DFT results

Formula; Symmetry; Case; Functional; Remark; Result; experiment
TiRu3B2; Pm, no. 6; -; DFT-r2SCAN; -; formation enthalpy -0.57 eV per atom; -
Mg5SiP2; C2/m, no. 12; -; r2SCAN+rVV10; -; "volumetric mass density 2.04 g/cm^3; formation energy ΔEcp relative to the most competing phases 42 meV per atom; cohesive energy (E_coh) 3.16 eV per atom"; -
ScFe4Si2 (010); Pnnm, no. 58; -; DFT-r2SCAN; -; work function 3.76 eV; -
Zn4P2S; P42/nmc, no. 137; -; DFT-HSE06; -; calculated bandgap energy 1.81 eV; -
Ta2CN; I41/amd; -; DFT-r2SCAN; -; formation enthalpy -0.86 eV per atom; -
(H3O)Ru3O6(SO4)2; R3m, no. 160; -; r2SCAN+rVV10; -; formation enthalpy -1.11 eV per atom; -
CuCoSe2; P-42m; -; DFT-r2SCAN; -; bulk modulus B0 39 GPa; -
YMoO3 (121); Pnma, no. 62; -; r2SCAN+U; -; ionisation energy 4.38 eV; -
CoAuO3; P-1; no spin; r2SCAN+U; -; formation enthalpy -0.63 eV per atom; -
Nb4V3Mn11 (11-22); P-3m1, no. 164; -; DFT-r2SCAN; -; γ_surf 2.26 J/m^2; -
FeTiAsSe2; P21/m, no. 11; -; r2SCAN+rVV10; -; formation enthalpy -0.79 eV per atom; -
LiMnTiO4; P3121, no. 152; -; r2SCAN+U; -; "shear elastic modulus 62 GPa; Young's modulus E 159 GPa"; -
Ba2CrRuO6; P-6m2, no. 187; -; DFT-r2SCAN; -; bulk modulus B0 120 GPa; -
BaBeB4O8; P63mc, no. 186; -; DFT-r2SCAN; -; net magnetization 0.00 μB/atom; -
KBiTc2O6 (201); Pmn21, no. 31; -; r2SCAN+rVV10; may be polar; γ_surf 1.40 J/m^2; -
Ga2SnTe (111); I-42d, no. 122; -; r2SCAN+rVV10; -; γ_surf 0.68 J/m^2; -
Ta3Te; C2/m, no. 12; -; DFT-r2SCAN; -; average volume per atom 22.4 Å^3/atom; -
HfGe2N4; Pnma, no. 62; -; DFT-r2SCAN; -; formation enthalpy -0.72 eV per atom; -
V6RuTl; Pm-3, no. 200; -; DFT-r2SCAN; -; bulk modulus B0 198 GPa; -
A15 Nb3Al; Pm-3n; (211) surface; DFT-r2SCAN; -; work function 3.91 eV; -
TlCuMoSe2S2; C2, no. 5; -; DFT-HSE06; -; calculated Eg^dir 1.95 eV; -
GeSe2S; P-1; -; DFT-r2SCAN; -; "volumetric mass density 3.78 g/cm^3; formation energy ΔEcp relative to the most competing phases 68 meV per atom; cohesive energy (E_coh) 3.17 eV per atom"; -
Fe4Rh3Pd; P4/mmm; (201) surface; DFT-r2SCAN; -; work function 4.71 eV; -
Bi2Ni2O5; P21212, no. 18; -; r2SCAN+U+rVV10; -; "site magnetic moment (max.) 1.62 μB; spontaneous magnetization 0.00 T; lowest energy among non-FM spin configurations, referenced to FM -37 meV per magnetic atom"; -
Sc2CoP; Amm2, no. 38; -; DFT-r2SCAN; -; "site magnetic moment (max.) 1.23 μB; spontaneous magnetization 0.00 T; absolute spin polarisation at the Fermi level 0.00 %; lowest energy among non-FM spin configurations, referenced to FM -16 meV per magnetic atom"; -
Li2MgAs2; P31m; -; r2SCAN+rVV10; -; net magnetization 0.00 μB/atom; -
argentic oxide; P42/mmc, no. 131; -; r2SCAN+rVV10; -; average volume per atom 14.3 Å^3/atom; AgO (C2/c): volume 13.33 Å³/atom (diffraction)
Bi3GaSe6; P3m1, no. 156; -; r2SCAN+rVV10; -; average volume per atom 28.2 Å^3/atom; -
LaYCo2C2; P-4m2, no. 115; double counting: fixed, bands: pbesol, kelvin: 600; PBEsol+DMFT at 600 K with a fixed double counting; -; minimum of the magnetic-ion character at the VBM and at the CBM (DMFT, 0 if gapless or if the gap is set by a wide band) 0.00 %; -
TiAg4 (121); I4/m, no. 87; -; DFT-r2SCAN; -; γ_surf 1.22 J/m^2; -
Th5AuSiAs3; Imm2; (103) surface; r2SCAN+rVV10; -; γ_surf 1.33 J/m^2; -
Nb4Fe4CoSb4; P-43m, no. 215; -; r2SCAN+rVV10; -; average volume per atom 16.4 Å^3/atom; -